ZnSnP14 (Pnma): calculated and measured properties

Band gap. Calculations give 1.76 eV with TASK, 0.59 eV with DFT-PBEsol, 1.43 eV with DFT (r2SCAN), 2.74 eV with r²SCAN0, 1.88 eV with hybrid DFT (HSE06), 1.69 eV with LAK and 1.32 eV with optB88-vdW. In the lab it is 1.6 eV.